First-principles data

Compound, Space group, Case, lab value, Theory, Remark, Result
DyCo3Ga2, P6/mmm, -, -, DFT-PBE, -, length of lattice vector a 8.966 Å; c lattice constant 3.837 Å
cubic Li6CoCl8, Fm-3m, -, "a = 10.258 Å (powder, diffraction)", DFT-PBE, -, length of lattice vector a 10.29 Å; theoretical density 2.340 g/cm³; mean nearest-neighbour distance 2.514 Å; shortest Li–neighbor distance in the first coordination shell 2.573 Å; longest Li–X distance (X = first-shell neighbor) 2.576 Å
rhombohedral ordered Mg0.5Zn0.5O, R-3m, biaxially strained by +1.5% in the (0001) plane, -, DFT-PBE, -, length of lattice vector a 3.088 Å; c lattice constant 14.69 Å; theoretical density 4.999 g/cm³; mean nearest-neighbour distance 2.152 Å; shortest Mg–neighbor distance in the first coordination shell 2.142 Å; longest Mg–X distance (X = first-shell neighbor) 2.142 Å
YScInN3, P3m1, -, -, DFT-PBEsol, -, length of lattice vector a 3.322 Å; c lattice constant 7.950 Å; theoretical density 6.353 g/cm³; mean nearest-neighbour distance 2.306 Å; shortest In–neighbor distance in the first coordination shell 2.327 Å; longest In–X distance (X = first-shell neighbor) 2.357 Å
rhombohedral NbTi3C4, R-3m, biaxially strained by -2% in the (0001) plane, -, DFT (LDA), -, length of lattice vector a 2.991 Å; c lattice constant 30.16 Å; theoretical density 6.064 g/cm³; mean nearest-neighbour distance 2.129 Å; shortest Ti–neighbor distance in the first coordination shell 2.119 Å; longest Ti–X distance (X = first-shell neighbor) 2.130 Å
PbHfO2S, P4/mmm, at 9 GPa, -, DFT-PBE, -, length of lattice vector a 4.061 Å; c lattice constant 5.012 Å; theoretical density 9.037 g/cm³; mean nearest-neighbour distance 2.294 Å; shortest Hf–neighbor distance in the first coordination shell 2.030 Å; longest Hf–X distance (X = first-shell neighbor) 2.030 Å
rhombohedral ScYO3, R-3c, P = 5 GPa, "ScYO3 (perovskite, Pnma) at ambient pressure: density = 4.931 g/cm³ (from unit-cell volume)", DFT-PBE, -, length of lattice vector a 5.707 Å; c lattice constant 14.62 Å; theoretical density 4.396 g/cm³; mean nearest-neighbour distance 2.017 Å; shortest O–neighbor distance in the first coordination shell 1.962 Å; longest O–X distance (X = first-shell neighbor) 1.962 Å
orthorhombic HfZrW2Mo2, Imm2, -, -, DFT-PBEsol, -, length of lattice vector a 5.305 Å; unit-cell parameter b 5.354 Å; c lattice constant 7.535 Å; theoretical density 12.87 g/cm³; mean nearest-neighbour distance 2.811 Å; shortest Zr–neighbor distance in the first coordination shell 3.117 Å
cubic sodium arsenide (Na3As), Fm-3m, -, "Na3As (hexagonal, P63/mmc): density = 2.328 g/cm³", DFT-PBEsol, -, length of lattice vector a 7.092 Å; theoretical density 2.680 g/cm³; mean nearest-neighbour distance 3.071 Å
Zr2Nb2Cr5Mn3, P63/mmc, -, -, DFT-PBE, -, length of lattice vector a 4.988 Å; c lattice constant 15.97 Å
trigonal copper gallium oxide (CuGaO2), P3m1, P = 4 GPa, CuGaO2 (R-3m) at ambient pressure: density = 6.034 g/cm³ (X-ray), DFT-PBE, -, length of lattice vector a 3.187 Å; c lattice constant 5.470 Å; theoretical density 5.706 g/cm³; mean nearest-neighbour distance 1.907 Å
orthorhombic CsRbTl2BrCl5, Imm2, -, -, DFT-PBEsol, -, length of lattice vector a 7.739 Å; unit-cell parameter b 7.888 Å; c lattice constant 11.36 Å; theoretical density 4.234 g/cm³; mean nearest-neighbour distance 2.839 Å
VCl2, C2/m, -, "VCl2 (hexagonal, P-3m1): density = 3.09 g/cm³", rVV10, -, length of lattice vector a 6.002 Å; unit-cell parameter b 3.645 Å; c lattice constant 5.779 Å; theoretical density 3.203 g/cm³; mean nearest-neighbour distance 2.484 Å; conventional unit-cell parameter β 91.72 deg
monoclinic Si2GeO6, C2, -, -, DFT-r2SCAN, -, length of lattice vector a 8.650 Å; unit-cell parameter b 4.903 Å; c lattice constant 5.495 Å; theoretical density 3.204 g/cm³; mean nearest-neighbour distance 1.631 Å; conventional unit-cell parameter β 90.57 deg
tetragonal KCuVN2, P-4m2, -, -, DFT-PBEsol, -, length of lattice vector a 3.491 Å; c lattice constant 6.144 Å; theoretical density 4.028 g/cm³; mean nearest-neighbour distance 2.133 Å
orthorhombic BaSrZr2O6, Amm2, -, -, DFT-PBEsol, -, length of lattice vector a 8.297 Å; unit-cell parameter b 5.870 Å; c lattice constant 5.883 Å; theoretical density 5.835 g/cm³; mean nearest-neighbour distance 2.208 Å
triclinic Sr2MnS3O9, P-1, -, -, PBE+U, -, length of lattice vector a 7.596 Å; unit-cell parameter b 7.761 Å; c lattice constant 8.705 Å
rhombohedral Sn2CGe, R3m, -, -, DFT-PBEsol, -, length of lattice vector a 3.901 Å; c lattice constant 19.84 Å; theoretical density 6.139 g/cm³; mean nearest-neighbour distance 2.316 Å
monoclinic Hf4CN3, C2/m, C2/m atomic arrangement with 46% mixed pairs, -, DFT-r2SCAN, -, length of lattice vector a 10.18 Å; unit-cell parameter b 4.534 Å; c lattice constant 9.092 Å; theoretical density 13.59 g/cm³; mean nearest-neighbour distance 2.248 Å; conventional unit-cell parameter β 116.6 deg
trigonal VMo3N4, P-3m1, biaxially strained by +2% in the (0001) plane, -, DFT-r2SCAN, -, length of lattice vector a 2.892 Å; c lattice constant 11.03 Å; theoretical density 8.209 g/cm³; mean nearest-neighbour distance 2.150 Å; shortest V–neighbor distance in the first coordination shell 2.120 Å; longest V–X distance (X = first-shell neighbor) 2.120 Å
rhombohedral FeRu, R-3m, -, -, DFT-PBEsol, not the ground state, length of lattice vector a 2.598 Å; c lattice constant 12.48 Å; theoretical density 10.71 g/cm³; mean nearest-neighbour distance 2.565 Å
rhombohedral ordered InP0.75As0.25, R-3m, -, -, DFT-PBEsol, -, length of lattice vector a 3.892 Å; c lattice constant 38.26 Å; theoretical density 6.225 g/cm³; mean nearest-neighbour distance 2.732 Å; shortest P–neighbor distance in the first coordination shell 2.710 Å; longest P–X distance (X = first-shell neighbor) 2.755 Å
hexagonal Mg3NiGa9Si5, P-62m, -, -, DFT-PBE, -, length of lattice vector a 6.817 Å; c lattice constant 7.815 Å
SiO2, C2/c, -, SiO2 (hexagonal): density = 2650 kg/m³ (298 K), DFT-PBE, -, length of lattice vector a 8.950 Å; unit-cell parameter b 5.001 Å; c lattice constant 8.982 Å; theoretical density 2.142 g/cm³; mean nearest-neighbour distance 1.631 Å; conventional unit-cell parameter β 112.0 deg